Mg6 S5 Se1 (#156), As atom occupying a Se lattice site, 1 in 4; DFT-LDA; unit cell dimension a: 3.986 Å; lattice parameter c: 19.65 Å; average distance from the dopant site to its 4 nearest neighbors: 2.553 Å; ΔV_atom/V_atom: 0.131 %
Pt2 S1 Se3 (#6), Rh atom occupying a Pt lattice site (next to 2 S and 4 Se), 1 in 8; rev-vdW-DF2; unit cell dimension a: 4.929 Å; lattice parameter b: 3.727 Å; lattice parameter c: 6.455 Å; average distance from the dopant site to its 6 nearest neighbors: 2.462 Å; ΔV_atom/V_atom: -1.099 %
indium gallium aluminum oxide InGa2AlO6 (#146), Sn atom occupying an In lattice site, 1 in 4; GGA-PBEsol; unit cell dimension a: 5.086 Å; lattice parameter c: 13.62 Å; average distance from the dopant site to its 6 nearest neighbors: 2.169 Å; ΔV_atom/V_atom: 0.921 %
scandium gallium aluminum oxide ScGaAl2O6 (#8); GGA-PBEsol; unit cell dimension a: 12.36 Å; lattice parameter b: 3.060 Å; lattice parameter c: 5.785 Å; ρ: 4.121 g/cm3; mean nearest-neighbor separation: 1.819 Å; mean interatomic distance between gallium and its 6 nearest neighbouring atoms: 2.024 Å
In2NP (P3m1); GGA-PBEsol; unit cell dimension a: 3.814 Å; lattice parameter c: 6.367 Å; ρ: 5.685 g/cm3; mean nearest-neighbor separation: 2.263 Å; shortest interatomic distance: 2.161 Å
lithium cobalt gallium oxide LiCo2GaO4 (#12); GGA-PBEsol; unit cell dimension a: 11.00 Å; lattice parameter b: 2.827 Å; lattice parameter c: 5.057 Å; ρ: 5.699 g/cm3; mean nearest-neighbor separation: 1.931 Å; lattice angle β of the conventional cell: 106.6 deg
lanthanum palladium arsenide LaPd2As2 (#139), Pt atom occupying a Pd lattice site, 1 in 10; GGA-PBE; unit cell dimension a: 4.360 Å; lattice parameter c: 10.50 Å; average distance from the dopant site to its 4 nearest neighbors: 2.558 Å; ΔV_atom/V_atom: 0.234 %
tin silicide SnSi7 (#8), Ga atom occupying a Si lattice site (site 1 of 7), 3.57% Ga; GGA-PBEsol; unit cell dimension a: 13.11 Å; lattice parameter b: 3.922 Å; lattice parameter c: 6.850 Å; ΔV_atom/V_atom: 0.327 %
Ge1 Si5 (#2), Sb atom occupying a Ge lattice site, 1 in 4; GGA-PBE; unit cell dimension a: 3.920 Å; lattice parameter b: 6.795 Å; lattice parameter c: 10.32 Å; average distance from the dopant site to its 4 nearest neighbors: 2.599 Å; ΔV_atom/V_atom: 1.552 %
C3 Ge1 Si4 (#121); GGA-PBE; unit cell dimension a: 4.692 Å; lattice parameter c: 9.263 Å
scandium gallium nitride ScGaN2 (#166); DFT-LDA; unit cell dimension a: 3.083 Å; lattice parameter c: 14.64 Å
Nb1 S2 Se2 W1 (#156), Bi atom occupying a Se lattice site (next to 3 Nb), 25% Bi; PBE+D3(BJ); unit cell dimension a: 3.265 Å; lattice parameter c: 12.85 Å; average distance from the dopant site to its 3 nearest neighbors: 3.081 Å; ΔV_atom/V_atom: 2.602 %
Ge4 Si1 Sn3 (#215), P atom occupying a Ge lattice site, 25% P; GGA-PBE; unit cell dimension a: 6.037 Å; average distance from the dopant site to its 4 nearest neighbors: 2.602 Å; ΔV_atom/V_atom: -0.877 %
scandium tantalum hydride ScTaH2 (#47), Bi atom occupying a Sc lattice site, under -0.75% of biaxial strain in the (001) plane ({001} on the underlying tetragonal axes), 25% Bi; GGA-PBEsol; unit cell dimension a: 2.998 Å; lattice parameter b: 3.001 Å; lattice parameter c: 5.132 Å; average distance from the dopant site to its 4 nearest neighbors: 2.450 Å; ΔV_atom/V_atom: 4.473 %
Fe-Co-Pt-Ni compound FeCoPtNi (#6); GGA-PBEsol; unit cell dimension a: 6.995 Å; lattice parameter b: 2.613 Å; lattice parameter c: 8.569 Å; ρ: 12.84 g/cm3; mean nearest-neighbor separation: 2.486 Å; lattice angle β of the conventional cell: 114.0 deg
B3 zinc oxide, Hg atom occupying a Zn lattice site, 1 in 16; GGA-PBE; unit cell dimension a: 4.667 Å; average distance from the dopant site to its 4 nearest neighbors: 2.269 Å; ΔV_atom/V_atom: 2.508 %
1T-platinum diselenide (#164); PBE+D3(BJ); unit cell dimension a: 3.773 Å; lattice parameter c: 4.810 Å; ρ: 9.886 g/cm3; mean nearest-neighbor separation: 2.526 Å; avg. interlayer spacing: 4.810 Å; vs observed: a = 3.73, c = 5.07 Å (CdI2 type, X-ray diffraction), density 9.53 g/cm³
In2 P1 Sb1 (#160); GGA-PBEsol; unit cell dimension a: 4.366 Å; lattice parameter c: 21.52 Å; ρ: 5.363 g/cm3; mean nearest-neighbor separation: 2.613 Å; shortest interatomic distance: 2.540 Å
rubidium platinum carbide Rb2PtC2 (#164); GGA-PBE; unit cell dimension a: 5.467 Å; lattice parameter c: 5.247 Å; vs observed: a = 5.369, c = 5.224 Å (diffraction)
NbWReS6, sheet; GGA-PBE; unit cell dimension a: 3.207 Å; lattice parameter b: 16.65 Å; distance between the outermost atomic planes: 3.208 Å
C1 Ge3 Si4 (#215), As atom occupying a Ge lattice site, 1 in 12; GGA-PBE; unit cell dimension a: 5.284 Å; average distance from the dopant site to its 4 nearest neighbors: 2.428 Å; ΔV_atom/V_atom: 0.041 %
Al2 Ga2 P3 Sb1 (#160); DFT-LDA; unit cell dimension a: 3.947 Å; lattice parameter c: 38.85 Å
C1 In2 La6 O1 (#123), N atom occupying an O lattice site, 1 in 4; GGA-PBE; unit cell dimension a: 5.175 Å; lattice parameter c: 10.37 Å; average distance from the dopant site to its 6 nearest neighbors: 2.563 Å; ΔV_atom/V_atom: 0.307 %
SnGe7 (Cm), Ga substituting for Sn, 1 in 4; GGA-PBEsol; unit cell dimension a: 15.17 Å; lattice parameter b: 4.029 Å; lattice parameter c: 7.075 Å; average distance from the dopant site to its 4 nearest neighbors: 2.448 Å; ΔV_atom/V_atom: -1.716 %
zirconium molybdenum iridium silicide ZrMoIr2Si2 (#31), Pt atom occupying an Ir lattice site (site 1 of 2), 1 in 8; r2SCAN meta-GGA; unit cell dimension a: 3.798 Å; lattice parameter b: 6.483 Å; lattice parameter c: 7.344 Å; average distance from the dopant site to its 4 nearest neighbors: 2.468 Å; ΔV_atom/V_atom: 0.244 %
Nb1 S3 Se1 W1 (#1); r2SCAN+D3(BJ); unit cell dimension a: 3.287 Å; lattice parameter b: 5.700 Å; lattice parameter c: 12.79 Å
Al2 As1 Sb1 (#8), Ge atom occupying an Al lattice site (site 5 of 6), 8.33% Ge; GGA-PBE; unit cell dimension a: 22.13 Å; lattice parameter b: 4.229 Å; lattice parameter c: 7.328 Å; average distance from the dopant site to its 4 nearest neighbors: 2.684 Å; ΔV_atom/V_atom: 0.813 %
Ru-Cu-Al compound RuCuAl4 (#97); GGA-PBEsol; unit cell dimension a: 5.939 Å; lattice parameter c: 5.114 Å; ρ: 5.019 g/cm3; mean nearest-neighbor separation: 2.541 Å; shortest interatomic distance: 2.541 Å
Ru-Cu-Al compound RuCuAl (#216), Ga atom occupying an Al lattice site, 1 in 8; GGA-PBE; unit cell dimension a: 5.680 Å; average distance from the dopant site to its 4 nearest neighbors: 2.456 Å; ΔV_atom/V_atom: 0.038 %
α-magnesium antimonide, under -1.5% of biaxial strain in the (0001) plane; GGA-PBEsol; unit cell dimension a: 4.484 Å; lattice parameter c: 7.228 Å; vs observed: unstrained Mg3Sb2 (α, P-3m1): a = 4.568, c = 7.229 Å
C11b TaNi2, Ti atom occupying a Ta lattice site, 11.1% Ti; GGA-PBEsol; unit cell dimension a: 3.126 Å; lattice parameter c: 7.794 Å; average distance from the dopant site to its 10 nearest neighbors: 2.561 Å; ΔV_atom/V_atom: -0.597 %
TiSnS3Se (Pm); PBE+D3(BJ); unit cell dimension a: 5.655 Å; lattice parameter b: 3.542 Å; lattice parameter c: 6.362 Å; ρ: 4.454 g/cm3; mean nearest-neighbor separation: 2.491 Å; lattice angle β of the conventional cell: 91.04 deg